Computed values

* cubic Mn₃As₂ in F4̄3m, cubic, transition: Néel: r²SCAN linear response θCW (linear response) -1892 K
* tetragonal SrSnF₄ in P4/nmm, tetragonal: hybrid DFT (HSE06) calculated bandgap 4.28 eV
* cubic KBr₂Cl in P2₁3, cubic: DFT (r2SCAN) bulk modulus 11 GPa
* cubic CrCl in Fm3̄m, cubic: r²SCAN+U formation energy from the elements -0.53 eV atom⁻¹
* rhombohedral Mn₂Ni₄GaSi in R3̄m, rhombohedral: DFT (r2SCAN) cell volume per atom 11.7 Å^3/atom
* orthorhombic Cs₄Ni₃PtO₈ in Amm2, orthorhombic: DFT (r2SCAN) crystallographic density Dx 4.74 g/cm^3, E_coh per atom 4.07 eV atom⁻¹, density of states at the Fermi energy 0.166 per eV per atom
* tetragonal KLaF₄ in I4₁/amd, tetragonal: r²SCANh total magnetic moment per atom 0.00 μ_B/atom
* Sr2Cr(BO3)2 in C2/m: r²SCAN+rVV10 formation energy from the elements -2.86 eV atom⁻¹
* cubic ZrCoAs in F4̄3m, cubic: DFT (PBE) cell volume per atom 16.6 Å^3/atom
* tetragonal Fe₂O(PO₄) in I4₁md, tetragonal: r²SCAN+U maximum on-site magnetic moment 3.79 μ_B, Js 0.00 T, ferromagnetic stabilization energy relative to the lowest competing magnetic order -53 meV per magnetic atom [lab value: Fe2O(PO4) (Pnma): ordered moment 4.22 μB (for Fe, the larger of two iron sites, at 12.1 K)]
* tetragonal MgIn₂F₄ in I4/mmm, tetragonal: r²SCAN+rVV10 total magnetic moment per atom 0.00 μ_B/atom
* orthorhombic K₂AgCuO₄ in Pmmm, orthorhombic: hybrid DFT (HSE06) calculated bandgap 2.35 eV